Simulation summary

According to LDA, monoclinic MgHg<sub>3</sub>SeTe<sub>2</sub>S [Pm] has a volume of 29.1 Å³/atom.
According to PET-MAD-S 1.6+D3(BJ) (machine-learned potential), monoclinic Cd<sub>5</sub>ZnSeS<sub>3</sub>Te<sub>2</sub> [Cm] has a transverse speed of sound in a polycrystal of 1.744 km/s and an elastic Debye temperature of 193.9 K.
According to r²SCAN, tetragonal La<sub>2</sub>Zn<sub>2</sub>AsSbO<sub>2</sub> [P4mm] (+2.4% biaxial strain in the (001) plane) (remark: without LO-TO splitting) has a highest zone-center phonon frequency of 390 cm-1.
At the B1WC level, orthorhombic MgZnO<sub>2</sub> [Pmmn] shows a calculated smallest direct gap of 4.482 eV. When MgZnO2 (alloy, P63mc) is measured, the band gap is 4.5 eV (film).
According to GGA-PBEsol, SrCaIn4O8 [F-43m, #216] (cell parameters taken from SrCaSc4O8) has a static dielectric constant of 8.9.
At the r²SCAN level, tetragonal Mg<sub>6</sub>InAl [P4/mmm] shows a phonon-limited resistivity at 300 K of 6.3 μΩ cm.
At the r²SCAN level, BaCaTiSnO6 [F-43m] (remark: doubtful) shows a mean electron effective mass of 3.25 m_e.
At the LDA level, orthorhombic Mg<sub>2</sub>Cd<sub>5</sub>Te<sub>7</sub> [Imm2] (remark: doubtful: it includes the strain energy of another functional's geometry) shows a formation energy of -0.49 eV/atom.